First-principles data

Task: estimate the r2SCAN meta-GGA result for cubic CoMn$_3$Si [No. 198].
Answer: bulk modulus 131 GPa

Measurements on YAlO3 (Pnma) find a bulk modulus of 204 GPa (room-temperature measured value quoted from Poirier).
Task: estimate the r2SCAN meta-GGA result for YAP (yttrium orthoaluminate).
Answer: bulk modulus 210 GPa

Task: estimate the r2SCAN meta-GGA result for tetragonal AlCu$_2$Hf$_2$InNi$_2$ [No. 115].
Answer: bulk modulus 155 GPa

Q: What does r2SCAN meta-GGA give for hexagonal BaGe$_2$Rh$_3$ [No. 191]?
A: The bulk modulus is 136 GPa.

Q: What does r2SCAN meta-GGA give for rhombohedral Fe$_9$HfNb$_2$ [No. 166]?
A: The bulk modulus is 169 GPa.

Task: estimate the r2SCAN meta-GGA result for tetragonal Au$_3$CaGe [No. 129].
Answer: bulk modulus 86 GPa

Task: estimate the r²SCAN+rVV10 result for Ba6PtAs2 [C2/m].
Answer: bulk modulus 14 GPa

Task: estimate the r2SCAN meta-GGA result for cubic Ba$_2$GaO$_6$Ru [No. 225].
Answer: bulk modulus 168 GPa

Experiment gives CdSe (wurtzite, P63mc) a bulk modulus of 53 GPa.
Q: What does r²SCAN+rVV10 give for sphalerite-type cadmium selenide?
A: The bulk modulus is 54 GPa.

Q: What does r2SCAN meta-GGA give for tetragonal ordered Hf$_{0.875}$Zr$_{0.125}$O$_2$ [No. 119]?
A: The bulk modulus is 200 GPa.

Q: What does r2SCAN meta-GGA give for tetragonal Al$_5$AuRu$_4$ [No. 123]?
A: The bulk modulus is 201 GPa.

Task: estimate the r²SCAN+rVV10 result for Ta2PdSe6 [C2/m].
Answer: bulk modulus 42 GPa